- trigonal As1 Ga6 P2 Sb3 (space group P3m1, No. 156), +1.2% [0001] uniaxial strain: PET-MAD-S 1.6 (machine-learned potential) (remark: without LO-TO splitting) maximum zone-center phonon frequency (no LO-TO splitting) 349 cm⁻¹
- rhombohedral Cu1 Hf1 Li3 Zn1 (space group R3m, No. 160): GGA-PBEsol (remark: without LO-TO splitting) maximum zone-center phonon frequency (no LO-TO splitting) 643 cm⁻¹
- wolframite-type gallium tantalate: r2SCAN meta-GGA (remark: without LO-TO splitting) maximum zone-center phonon frequency (no LO-TO splitting) 841 cm⁻¹
- trigonal Ba1 Bi2 O6 (space group P-31m, No. 162): PBEsol+D3(BJ) (remark: without LO-TO splitting) maximum zone-center phonon frequency (no LO-TO splitting) 544 cm⁻¹
- CaAl2Se4 (space group I422): PET-OMAD-S (machine-learned potential) (remark: without LO-TO splitting) maximum zone-center phonon frequency (no LO-TO splitting) 411 cm⁻¹
- cubic Nb3 Rh1 (space group Pm-3n, No. 223), +1% [110] uniaxial strain: PET-OMat-S (machine-learned potential) (remark: without LO-TO splitting) maximum zone-center phonon frequency (no LO-TO splitting) 294 cm⁻¹
- monoclinic Ba1 O6 Pd1 S2 (space group C2/c, No. 15), same cell size and shape as BaPdSe2O6: r2SCAN meta-GGA (remark: without LO-TO splitting) maximum zone-center phonon frequency (no LO-TO splitting) 1004 cm⁻¹
- Hf2Ti2As (space group P-3m1): r2SCAN meta-GGA (remark: without LO-TO splitting) maximum zone-center phonon frequency (no LO-TO splitting) 260 cm⁻¹
- trigonal Ca3 Li2 P4 Zn2 (space group P-3m1, No. 164): PET-OMat-S (machine-learned potential) (remark: without LO-TO splitting) maximum zone-center phonon frequency (no LO-TO splitting) 493 cm⁻¹
- rhombohedral B3 In1 Sb4 (space group R3m, No. 160), at 10 GPa: r2SCAN meta-GGA (remark: without LO-TO splitting) maximum zone-center phonon frequency (no LO-TO splitting) 666 cm⁻¹
- tetragonal Hg1 Lu1 O2 Y1 (space group I4mm, No. 107): r2SCAN meta-GGA (remark: without LO-TO splitting) maximum zone-center phonon frequency (no LO-TO splitting) 520 cm⁻¹
- tetragonal Ni1 Pd4 (space group I4/mmm, No. 139), -1% [110] uniaxial strain: MACE-MPA-0 (machine-learned potential) (remark: without LO-TO splitting) maximum zone-center phonon frequency (no LO-TO splitting) 221 cm⁻¹
- rhombohedral B7 N6 Sb1 (space group R3m, No. 160): PET-OMat-S (machine-learned potential) (remark: without LO-TO splitting) maximum zone-center phonon frequency (no LO-TO splitting) 1198 cm⁻¹
- rhombohedral Al5 As2 Bi3 (space group R3m, No. 160): GGA-PBEsol (remark: without LO-TO splitting) maximum zone-center phonon frequency (no LO-TO splitting) 344 cm⁻¹
- rhombohedral Mg1 P2 Rb4 (space group R-3m, No. 166): DFT-LDA (remark: without LO-TO splitting) maximum zone-center phonon frequency (no LO-TO splitting) 471 cm⁻¹
- cubic Al1 Cu1 Ir2 (space group Fm-3m, No. 225): r2SCAN meta-GGA (remark: without LO-TO splitting) maximum zone-center phonon frequency (no LO-TO splitting) 325 cm⁻¹
- rhombohedral Au1 Cs3 K2 Sb2 (space group R-3m, No. 166), (0001) plane strained biaxially by +2.4%: GGA-PBEsol (remark: without LO-TO splitting) maximum zone-center phonon frequency (no LO-TO splitting) 166 cm⁻¹
- rhombohedral Ag2 Cl6 K1 Y1 (space group R-3, No. 148): GGA-PBEsol (remark: without LO-TO splitting) maximum zone-center phonon frequency (no LO-TO splitting) 252 cm⁻¹
- Zr4RuCu (space group Cmmm), +1% biaxial strain in the (100) plane: PET-OMAD-S (machine-learned potential) (remark: without LO-TO splitting) maximum zone-center phonon frequency (no LO-TO splitting) 215 cm⁻¹
- 2H-tungsten disulfide, +6.75% [0001]/[1-100] shear strain: GFN1-xTB (tight binding) (remark: doubtful: it relaxed to a cell whose proportions differ from the given one's by over 8%; without LO-TO splitting) maximum zone-center phonon frequency (no LO-TO splitting) 450 cm⁻¹ [experimental value: WS2 (P63/mmc): highest zone-centre phonon = 438 cm⁻¹ (at 300 K, by infrared reflectance, on a pressed pellet)]
- cubic cobalt (space group Pm-3n, No. 223): GGA-PBEsol (remark: without LO-TO splitting) maximum zone-center phonon frequency (no LO-TO splitting) 402 cm⁻¹
- monoclinic Cd1 Cu2 O8 V2 Zn1 (space group C2/m, No. 12), (001) plane strained biaxially by +3%: r2SCAN meta-GGA (remark: without LO-TO splitting) maximum zone-center phonon frequency (no LO-TO splitting) 828 cm⁻¹
- hexagonal cesium iodide (space group P63/mmc, No. 194): HSE06 hybrid DFT (remark: without LO-TO splitting) maximum zone-center phonon frequency (no LO-TO splitting) 67 cm⁻¹ [experimental value: CsI (Pm-3m): highest zone-centre phonon = 63.7 cm⁻¹ (give or take 1.7)]
- trigonal Al2 As1 Sb1 (space group P3m1, No. 156): AM05 (remark: without LO-TO splitting) maximum zone-center phonon frequency (no LO-TO splitting) 352 cm⁻¹
- tetragonal Ge1 Sn1 Sr1 Zn2 (space group I4mm, No. 107): PET-OMAD-S (machine-learned potential) (remark: without LO-TO splitting) maximum zone-center phonon frequency (no LO-TO splitting) 203 cm⁻¹
- tetragonal Ga1 Sr1 Y1 (space group I4/mmm, No. 139): GGA-PBEsol (remark: without LO-TO splitting) maximum zone-center phonon frequency (no LO-TO splitting) 174 cm⁻¹
- triclinic Al6 As1 N2 P2 Sb1 (space group P1, No. 1): MACE-MPA-0 (machine-learned potential) (remark: without LO-TO splitting) maximum zone-center phonon frequency (no LO-TO splitting) 585 cm⁻¹
- orthorhombic tantalum pentoxide (space group Cmmm, No. 65), +5.4% [100]/[010] shear strain: r2SCAN meta-GGA (remark: without LO-TO splitting) maximum zone-center phonon frequency (no LO-TO splitting) 859 cm⁻¹
- Heusler TiCo2Al (space group Fm-3m), +2% uniaxial strain along [110]: EAM (force field) (remark: doubtful; without LO-TO splitting) maximum zone-center phonon frequency (no LO-TO splitting) 289 cm⁻¹
- double perovskite strontium aluminum niobate, -0.8% [110] uniaxial strain: r2SCAN meta-GGA (remark: without LO-TO splitting) maximum zone-center phonon frequency (no LO-TO splitting) 854 cm⁻¹
- IrPd5As (space group P4/mmm): GGA-PBEsol (remark: without LO-TO splitting) maximum zone-center phonon frequency (no LO-TO splitting) 245 cm⁻¹
- KCdGaTe3 (space group P1): GGA-PBEsol (remark: without LO-TO splitting) maximum zone-center phonon frequency (no LO-TO splitting) 219 cm⁻¹